Simulation summary

orthorhombic GaVI<sub>3</sub> (Cmcm) by r²SCAN+rVV10 (remark: the magnetic order is undecided) -> site magnetic moment (max.) 2.66 μ_B, net magnetization 0.22 T, energy of the lowest non-ferromagnetic order relative to the ferromagnetic state 1 meV per magnetic atom
hexagonal Ba<sub>2</sub>LaIn<sub>4</sub>B<sub>4</sub>N<sub>4</sub> (P-6m2) by r2SCAN meta-GGA (remark: the magnetic order is undecided) -> site magnetic moment (max.) 0.04 μ_B, net magnetization 0.03 T, Fermi-level spin polarization magnitude 46 %
Bi12MoSb11Te36 (P1) by r²SCAN+rVV10 -> site magnetic moment (max.) 2.21 μ_B, net magnetization 0.00 T, energy of the lowest non-ferromagnetic order relative to the ferromagnetic state -1 meV per magnetic atom
monoclinic wolframite-type CuWO<sub>4</sub> by r²SCAN+U -> site magnetic moment (max.) 0.74 μ_B, net magnetization 0.00 T, energy of the lowest non-ferromagnetic order relative to the ferromagnetic state -9 meV per magnetic atom [measured: CuWO4 (P-1): ordered moment = 0.67 μB (for Cu)]
tetragonal Fe<sub>2</sub>CoNi<sub>3</sub> (P4/mmm) by r2SCAN meta-GGA -> site magnetic moment (max.) 3.10 μ_B, net magnetization 1.70 T, Fermi-level spin polarization magnitude 60 %, energy of the lowest non-ferromagnetic order relative to the ferromagnetic state 18.2 meV per magnetic atom
tetragonal TiFeCo<sub>2</sub> (P4/mmm) by r2SCAN meta-GGA -> site magnetic moment (max.) 3.14 μ_B, net magnetization 1.34 T, Fermi-level spin polarization magnitude 36 %, energy of the lowest non-ferromagnetic order relative to the ferromagnetic state 11 meV per magnetic atom
rhombohedral Eu<sub>2</sub>Pd<sub>3</sub>Ag<sub>14</sub> (R-3m) by r2SCAN meta-GGA (remark: the magnetic order is undecided) -> site magnetic moment (max.) 6.87 μ_B, net magnetization 0.45 T, Fermi-level spin polarization magnitude 18 %, energy of the lowest non-ferromagnetic order relative to the ferromagnetic state 0.0 meV per magnetic atom
cubic BaVO<sub>3</sub> by r2SCAN meta-GGA -> site magnetic moment (max.) 0.87 μ_B, net magnetization 0.19 T, Fermi-level spin polarization magnitude 100 %, energy of the lowest non-ferromagnetic order relative to the ferromagnetic state 13 meV per magnetic atom
CoN (F-43m) by r2SCAN meta-GGA -> site magnetic moment (max.) 1.12 μ_B, net magnetization 0.00 T, Fermi-level spin polarization magnitude 0.00 %, energy of the lowest non-ferromagnetic order relative to the ferromagnetic state -37.1 meV per magnetic atom
rhombohedral Co<sub>2</sub>Zr<sub>25</sub>Br<sub>48</sub> (R3m) by r²SCAN+rVV10 -> site magnetic moment (max.) 1.72 μ_B, net magnetization 0.00 T, energy of the lowest non-ferromagnetic order relative to the ferromagnetic state -132 meV per magnetic atom
monoclinic Cr<sub>4</sub>O<sub>5</sub>F<sub>2</sub> (C2/c) by r²SCAN+U+rVV10 -> site magnetic moment (max.) 2.36 μ_B, net magnetization 0.00 T, energy of the lowest non-ferromagnetic order relative to the ferromagnetic state -61.3 meV per magnetic atom
Al2VO4 (Pmma) by r²SCAN+U -> site magnetic moment (max.) 2.12 μ_B, net magnetization 0.00 T, energy of the lowest non-ferromagnetic order relative to the ferromagnetic state -299 meV per magnetic atom